DFT results

Al1 B4 Y1 (Cmmm) by DFT-r2SCAN -> mass density 4.32 g/cm³, decomposition energy (negative if stable) 15 meV per atom, cohesive energy (E_coh) 5.95 eV atom⁻¹, Fermi-level density of states 0.12 per eV per atom
rhenium triboride (P6̄m2) by r²SCAN, with independent particles -> k_film(193 nm) 1.67, film refractive index at 193 nm 2.26
Ba3 Sb1 (C2/m) by r²SCAN+rVV10 (remark: the magnetic order is undecided) -> magnetization M 0.25 Bohr magnetons per atom
Ca3 Si4 Y1 (Pmm2) by DFT-r2SCAN -> modulus of rigidity (G) 49 GPa, elastic modulus 117 GPa
F8 Mg3 Na2(311̄) slab (C2/m) by r²SCAN+rVV10 -> specific surface energy 0.61 J/m^2
Mo1 Se4 Si1 (P3̄m1), temperature: 300, bands: hse06, doping: 20 by Boltzmann transport with scattering in proportion to the density of states (r²SCAN's bands fitted to HSE06's, with spin-orbit coupling) -> thermoelectric power for 10²⁰ electrons/cm³ at 300 K assuming a relaxation time inversely proportional to the density of states -93 μV K⁻¹, p-type Seebeck coefficient S (10²⁰ cm⁻³, 300 K, DOS-proportional scattering) 84 μV K⁻¹
Sc3SiB5 (P-62m) by r²SCAN+rVV10 -> atomic volume 11.0 Å³/atom
As2 In1 K2 Rb1 (Ibam) by r²SCAN+rVV10 -> formation energy per atom -0.58 eV atom⁻¹
Ga1 Y1 Zn2(111) slab (Cmcm) by DFT-r2SCAN -> work function φ 4.04 eV
KAlH4 (Pnma) by r²SCAN+rVV10 -> atomic volume 14.7 Å³/atom [experiment: volume 16.02 Å³/atom (diffraction)]
As4 Li5 Mn3 (P4̄3m), double counting: fixed, bands: r2scan, kelvin: 600, wavelength: 5000 by r²SCAN+DMFT at 600 K with no U on the anions and a fixed double counting, paramagnetic, from the conductivity under 0.5 eV -> DMFT plasma energy from the partial conductivity sum rule with a cutoff of 0.5 eV 1.92 eV
As2 Ca1 Si1 (Pna2₁) by DFT-r2SCAN -> K0 51 GPa